1. Ba2IrRuIn4 (Amm2): DFT-r2SCAN V/N 26.4 Å³ per atom
2. orthorhombic PdGe: DFT-PBEsol V/N 15.8 Å³ per atom [lab value: volume 15.75 Å³/atom (diffraction)]
3. 27H-SiC, (0001)-plane biaxial strain: -0.5%: DFT-r2SCAN V/N 10.2 Å³ per atom [lab value: unstrained SiC (24-layer polytype, R3m): volume 10.37 Å³/atom (diffraction)]
4. Ni2AgSn6 (C2/m, no. 12), (001)-plane biaxial strain: -0.75%: DFT-PBEsol V/N 20.8 Å³ per atom
5. YGe (P6_3/mmc, no. 194), relaxed from the NiAs structure type: optB88-vdW V/N 26.0 Å³ per atom
6. BaCoGa6 (P4/mmm, no. 123), at 15 GPa: DFT-r2SCAN V/N 16.5 Å³ per atom
7. CaIn2Pb (P4/mmm, no. 123): DFT-HSE06 V/N 27.3 Å³ per atom
8. Hg3P2 (P4_2/nmc, no. 137): MACE-MPA-0 (machine-learned potential) V/N 25.6 Å³ per atom
9. Ni2PtAl3 (Cmmm): DFT-HSE06 V/N 12.7 Å³ per atom
10. Hf9Ta2NbO3 (P-3m1, no. 164), -2.25% strain applied along the [0001] axis: DFT-PBEsol V/N 16.8 Å³ per atom
11. NdMgPO (R-3m), -0.8% biaxial strain in the (11-20) plane: PET-OMat-S (machine-learned potential) V/N 19.1 Å³ per atom
12. SbAl4PAs4 (Imm2), at 2 GPa: DFT-r2SCAN V/N 23.6 Å³ per atom
13. CuInSn (P4mm), at 4 GPa: DFT-PBEsol V/N 19.3 Å³ per atom
14. HfTi2Cr2N5 (R3m, no. 160): DFT-HSE06 V/N 9.7 Å³ per atom
15. HfSnS2Te2 (Imma, no. 74), (001)-plane biaxial strain: -1.2%: rev-vdW-DF2 V/N 27.8 Å³ per atom
16. C10H6N2O4 (P-1, no. 2), at 4.5 GPa: DFT (LDA) (remark: doubtful: the cell isn't fully relaxed) V/N 7.8 Å³ per atom [lab value: C10H6N2O4 (P-1) at ambient pressure: volume 10.78 Å³/atom (diffraction)]
17. Ta2NbGe2 (P4/mbm, no. 127): DFT-HSE06 V/N 16.5 Å³ per atom
18. FeRhPdMn (I-4m2, no. 119): PET-OMat-S (machine-learned potential) (remark: doubtful: it relaxed to a cell whose proportions differ from the given one's by over 8%) V/N 14.3 Å³ per atom
19. Ca2PbI6 (P-31m): r2SCAN+D3(BJ) V/N 41.5 Å³ per atom
20. CaZnGe (P6_3/mmc, no. 194): DFT (LDA) V/N 20.1 Å³ per atom
21. ordered Sn0.5Ge0.5 (Pmma, no. 51): PET-MAD-S 1.6 (machine-learned potential) V/N 29.1 Å³ per atom
22. CH7P7O4 (Pc, no. 7): r2SCAN+D3(BJ) V/N 14.2 Å³ per atom
23. Mo2Ru3Co3 (Amm2, no. 38): PET-OMat-S (machine-learned potential) V/N 13.0 Å³ per atom
24. La3Sc2In2N7 (I4/mmm, no. 139): DFT-PBEsol V/N 14.8 Å³ per atom